Computed values

## Ni3Bi2S2 (Cmcm), no spin
r2SCAN results
volume per atom: 18 Å³/atom
experiment: Ni3Bi2S2 (C2/m): volume 18.28 Å³/atom (diffraction)

## Ca3B2N4 (C2/m)
r2SCAN results
volume per atom: 15 Å³/atom